DFT results

RPBE run on orthorhombic zirconium cobalt germanide (ZrCoGe) (space group Pnma, No. 62), (101)-oriented surface finished: adsorption energy of whole H2O in RPBE = -0.69 eV
r2SCAN run on Hf3PbC2 (space group P63/mmc) finished: formation energy = -0.88 eV per atom
r2SCAN run on cubic Li-Rh compound LiRh (space group Pm-3m, No. 221) finished: formation energy = 0.07 eV per atom
HSE06 run on orthorhombic yttrium gallium oxide (Y3GaO6) (space group Cmc21, No. 36) finished: theoretical band gap = 5.47 eV [experiment: band gap = 5.49 eV (powder, UV-visible absorption)]
r2SCAN run on orthorhombic As3In5Se3 (space group Pmm2, No. 25) finished: bulk modulus = 36 GPa
r2SCAN+rVV10 run on tetragonal gallium bismuth telluride (GaBi2Te) (space group P4/mmm, No. 123), (310)-oriented surface (remark: perhaps lowered by a distortion) finished: surface energy = 0.33 J/m²
r2SCAN run on tetragonal Hf-Nb-Pb compound Hf2NbPb (space group P4/mmm, No. 123) finished: net magnetic moment = 0.00 μB per atom
r2SCAN run on LiGdCu2Sb2 (space group P3m1) (remark: without spin-orbit coupling) finished: theoretical band gap = 0.06 eV
r2SCAN run on cubic iron nitride (Fe8N) (space group Fm-3m, No. 225) finished: largest atomic moment = 3.03 μB, magnetisation = 2.44 T, size of the spin polarisation at Fermi level = 73 % [experiment: Fe8N (α'' tetragonal, I4/mmm): saturation magnetisation = 2.3 T (bulk); Fe8N (α'', I4/mmm): ordered moment = 2.8 μB (powder, for Fe, 298 K, average over Fe sites, approximate, neutron diffraction)]
r2SCAN run on orthorhombic yttrium aluminum nitride (YAlN2) (space group Pna21, No. 33), (320)-oriented surface finished: surface energy = 1.59 J/m²
r2SCAN run on delafossite copper indium oxide finished: electronic permittivity by r2SCAN = 4.99
HSE06 run on monoclinic S4SiSr2 (space group P21/m, No. 11) finished: theoretical least direct gap = 4.17 eV, theoretical band gap with spin-orbit coupling = 3.96 eV [experiment: optical gap = 4.35 eV (roughly, the onset of absorption, at an unstated temperature, by diffuse reflectance, on a powder), band gap = 4.35 eV (monoclinic P21/m, powder, diffuse reflectance)]
r2SCAN+rVV10 run on triclinic lead magnesium zinc telluride (PbMg8Zn3Te12) (space group P1, No. 1) finished: net magnetic moment = 0.00 μB per atom
r2SCAN run on (112)-oriented monoclinic Ni-Sn compound Ni3Sn4 surface (space group C2/m, No. 12), NM calculation finished: surface energy = 1.07 J/m²
r2SCAN+rVV10 run on cubic ordered Hg0.75Cd0.25Te (space group P-43m, No. 215), O_{i} defect finished: volume that one added O atom takes up = -49.0 Å³, change of the cell's net moment with one O atom added = 0.00 μB
the study of a defect (r2SCAN, against HSE06's band edges) run on trigonal barium calcium oxide (BaCa2O3) (space group P-3m1, No. 164), Cu_{Ca} defect finished: defect's formation energy in mid-gap, under the growth that favours it = 1.90 eV, defect's formation energy in mid-gap on its cheapest site, under the growth that favours it = 1.90 eV
G0W0 from r2SCAN run on orthorhombic bismuth oxysulfide (space group Pnnm, No. 58), start: r²SCAN finished: least direct gap by G0W0 from r2SCAN = 2.15 eV, excess of the least direct gap over the band gap by G0W0 from r2SCAN = 0.43 eV
an estimate of Ce³⁺'s light (r2SCAN+U ΔSCF and a learned potential's force constants) run on monoclinic strontium gallium tantalum oxide (SrGaTaO5) (space group C2/c, No. 15) finished: estimated Stokes shift of Ce³⁺ = 0.44 eV, estimated width of each of Ce³⁺'s two emission bands at 300 K = 278 meV
r2SCAN run on orthorhombic yttrium oxytungstate (space group P212121, No. 19) finished: density = 6.51 g/cm³, energy above competing phases = 25 meV/atom, cohesive energy = 6.99 eV/atom [experiment: Y2WO6 (P21/m): density = 6630 kg/m³]
r2SCAN+U run on monoclinic strontium copper magnesium oxide (Sr7Cu16MgO24) (space group C2, No. 5) finished: bulk modulus = 105 GPa
HSE06 run on Ba2ZnWO6 (space group Fm-3m) finished: theoretical least direct gap = 4.58 eV
r2SCAN+rVV10 run on orthorhombic hafnium molybdenum silicide (HfMoSi) (space group Pnma, No. 62) finished: volume = 16.3 Å³ per atom
HSE06 run on tetragonal Ag2CuPS4 (space group I-4, No. 82) finished: theoretical least direct gap = 2.48 eV, theoretical band gap with spin-orbit coupling = 2.32 eV
r2SCAN run on tetragonal ordered PbZr0.25Ti0.75O3 (space group I4mm, No. 107) finished: bulk modulus = 81 GPa
r2SCAN+rVV10 run on orthorhombic scandium zirconium nitride (Sc3ZrN4) (space group Cmmm, No. 65) finished: bulk modulus = 230 GPa
HSEsol run on Be15GaSn16P32 (space group P-4) finished: density = 4.12 g/cm³, energy above competing phases = 29 meV/atom
r2SCAN+rVV10 run on hexagonal Br6O4TaY3 (space group P63/m, No. 176), NM calculation finished: volume = 21.8 Å³ per atom
r2SCAN+rVV10 run on h-boron nitride (space group P63/mmc, No. 194) finished: volume = 8.8 Å³ per atom [experiment: volume = 9.04 Å³/atom (diffraction)]
r2SCAN run on monoclinic neodymium cobalt carbide (NdCoC2) (space group Cc, No. 9) finished: density = 7.31 g/cm³, energy above competing phases = -88 meV/atom, states at Fermi level = 0.19 per eV per atom
r2SCAN+rVV10 run on monoclinic cesium tin selenide (Cs2SnSe3) (space group C2/m, No. 12) finished: theoretical band gap = 2.21 eV
r2SCAN+rVV10 run on rhombohedral ordered CaSe0.5S0.5 (space group R-3m, No. 166) finished: theoretical band gap = 2.48 eV
r2SCAN run on triclinic gallium tin niobium oxide (Ga15Sn8NbO32) (space group P1, No. 1) finished: volume = 15.2 Å³ per atom